DFT results

formula, symmetry, case, functional, result, observed
AuO₂, "P2/m, monoclinic", -, DFT (r2SCAN), volume 13 Å³ per atom, -
K4Nb3O8F2, Cmmm, no spin, DFT (r2SCAN), formation energy -2.8 eV per atom, -
FeNa₂NS, "I2₁2₁2₁, orthorhombic", -, DFT (r2SCAN), formation energy -0.6 eV per atom, -
U₂PN₂, "P-3m1, trigonal", -, DFT (r2SCAN), net magnetic moment 0.6 μB per atom, -
GaNa₃P₂, "Ibam, orthorhombic", -, DFT (r2SCAN), volume 23 Å³ per atom, -
Ni₆Li₂B, "Fm-3m, cubic", -, DFT (PBE), density 6.41 g/cm³; energy above competing phases 38 meV/atom; cohesive energy 4.33 eV/atom; states at Fermi level 1.00 per eV per atom, -
V2O5, I213, -, DFT (r2SCAN), volume 29 Å³ per atom, "V2O5 (Pmmn): volume = 12.80 Å³/atom (292 K, diffraction)"
HgZr₂C, "P6₃/mmc, hexagonal", -, DFT (r2SCAN), bulk modulus 128 GPa, -
Mn₂EuSb₂, "P-3m1, trigonal", -, DFT (r2SCAN), bulk modulus 45 GPa, -
SnCs₂GeBr₆, "Pm, monoclinic", -, hybrid DFT (HSE06), computed least direct gap 1.01 eV, "SnCs2GeBr6 (alloy, Pm-3m): band gap = 1.9 eV (diffuse reflectance)"
CrFe₂Br₆, "P2₁/c, monoclinic", -, r2SCAN+U+rVV10, volume 26 Å³ per atom, -
FeNbP, "Pnma, orthorhombic", -, DFT (r2SCAN), bulk modulus 265 GPa, -